Computed values

vdW-DF-cx run on Al1 Ga1 In1 N3 (P3m1), Pb-on-Al substitution (Pb_Al) (site 1 of 2), 1 of 6 replaced (remark: doubtful: the moment doesn't fit the electron count, so bands are partly filled on this k-mesh) finished: total magnetic moment per cell = 0.879 μ_B, max. atomic spin moment m_s = 0.129 μ_B
PET-OMat-S (machine-learned potential) run on AgTaO3 (R-3c), neutral Ta vacancy, 40-atom cell, from the pure elements finished: E_form = 12.84 eV
DFT (PBEsol) run on Cu1 W1(1 0 0) slab (P4/nmm), d_slab = 4.8 Å finished: workfunction = 3.98 eV
HSE06 hybrid DFT run on Ge1 Hf1 Mg2 O6 (Cm) finished: calculated energy gap = 4.79 eV
r2SCAN meta-GGA run on TaNbN (P4/nmm) finished: formation energy = -0.82 eV per atom
PBE+D3(BJ) run on Li3AuH4O4 (Cm), sheet, 1 layer finished: thickness between the outermost atoms = 4.245 Å, a = 2.993 Å, cell parameter along the b axis = 6.619 Å
DFT (PBEsol) run on Al3 Co1 Ni2 (P3̄m1), Ga-on-Al substitution (Ga_Al) (next to 2 Co and 6 Ni), 1 of 18 replaced finished: a = 4.031 Å, c = 4.943 Å, mean distance between the dopant and its 8 nearest neighbours = 2.473 Å, change in cell volume per atom = 0.066 %
DFT (PBE) run on tetragonal SrTiO₃ (I4/mcm) finished: m_e* = 0.58 m_e [observed: electron mass = 1.5 m_e (single crystal, quantum oscillations)]
DFT (PBEsol) run on O2 Ru1(1 0 0) slab (P4₂/mnm), d_slab = 4.5 Å finished: surface energy per unit area = 1.70 J m⁻²
DFT (PBEsol) run on Si2CGe (P3m1), neutral Ge-on-Si antisite (site 1 of 6), 36-atom cell finished: electronic density of states near the Fermi level (within about 0.4 eV) = 0.226 states/eV per atom
HSE06@PBE run on Cd1 Hg1 S2(112̄0) slab (R3m), d_slab = 6.2 Å finished: calculated energy gap = 2.17 eV
DFT (PBEsol) run on Ge1 S4 Si1 (I4̄) finished: volume per atom = 22.6 Å³/atom
HSE06@PBE run on Ca1 F4 Mg1 (I4₁md) finished: calculated widest band gap in the vicinity of the Fermi level = 8.949 eV, calculated gap between the highest occupied and lowest unoccupied levels = 8.949 eV
DFT-LDA run on Ga3 P1 Sb2(1 0 0) slab (Imm2), d_slab = 4.2 Å finished: electron affinity χ = 3.86 eV
HSE06@PBE run on Ge2 Se1 Te1 (P2₁/m), two-dimensional structure, number of layers: 2 (remark: doubtful: the cells may differ in a second way, such as a distortion that only some of them made, so their differences needn't come from the stated change) finished: electron affinity χ = 3.67 eV
PBE+D3(BJ) run on Pt2SSe2Te (Pm) finished: electronic density of states near the Fermi level (within about 0.4 eV) = 0.292 states/eV per atom
DFT (PBEsol) run on Pb1 Sb2 Te4, In-on-Pb substitution (In_Pb) in a sheet, 1 of 4 replaced finished: energy of substitution = 0.44 eV
DFT (PBEsol) run on Ni1 Si2 (Fm3̄m), neutral Ni vacancy (V_Ni), 24-atom host supercell finished: electronic density of states near the Fermi level (within about 0.4 eV) = 0.288 states/eV per atom
DFT (PBEsol) run on Ge1 O4 Si1 (P2₁), neutral Ge vacancy (V_Ge), 24-atom host supercell finished: total magnetic moment per cell = 4 μ_B, max. atomic spin moment m_s = 0.755 μ_B
DFT-LDA run on alpha-GaGeTe finished: formation energy = -0.20 eV per atom
DFT (PBE) run on Ca1 Si2 Zn2(1 0 0) slab (Imm2), d_slab = 8.2 Å finished: workfunction = 3.86 eV
r2SCAN meta-GGA run on S3 Se1 Ta2 Te4 W2 (P3m1) (remark: doubtful: it includes the strain energy of another functional's geometry) finished: enthalpy of mixing ΔH_mix from the P3m1 end members W₂Ta₂S₃Se₅ and W₂Ta₂S₃Te₅ = 15.51 meV/atom
LDA (VWN) run on Al3 Ni2 Pt1(1 0 0) slab (Cmmm), d_slab = 8.3 Å finished: electronic density of states near the Fermi level (within about 0.2 eV) = 0.439 states/eV per atom
DFT (PBE) run on TaTe4 (P4/mcc) finished: formation energy = -0.22 eV per atom
DFT (PBE) run on Ge1 Hf1 O4 (Cmmm) (remark: without LO-TO splitting) finished: top zone-centre optical mode = 769 cm⁻¹
DFT-LDA run on HfZrS2Se2 (P-3m1), neutral S-on-Se antisite, 24-atom cell, from the pure elements (remark: doubtful: it includes the strain energy of another functional's geometry) finished: E_form = -0.52 eV
DFT (PBE) run on SnSiGe2 (R3m), (11-20) surface, 4.1 Å film, hydrogen-capped (remark: doubtful: it includes the strain energy of another functional's geometry) finished: γ (relative to bulk and molecular H₂) = 0.150 J m⁻²
DFT (PBE) run on In1 P1 (P4/nmm) finished: volume per atom = 23.1 Å³/atom [observed: In1 P1 (F-43m): volume = 25.41 Å³/atom (diffraction)]
SevenNet-l3i5 (machine-learned potential) run on Mg2SSe (P3m1) finished: formation energy = -1.33 eV per atom
DFT (PBE) run on Hf1 Si1 (P6₃/mmc) finished: electronic density of states near the Fermi level (within about 0.2 eV) = 0.329 states/eV per atom
r2SCAN meta-GGA run on Nb1 Si2, (0001)-oriented film, ~9 Å thick, outermost Nb replaced by V finished: workfunction = 4.13 eV
DFT-LDA run on chalcopyrite MgSnAs₂(1 1 0) slab, d_slab = 6.5 Å finished: ionization energy = 5.24 eV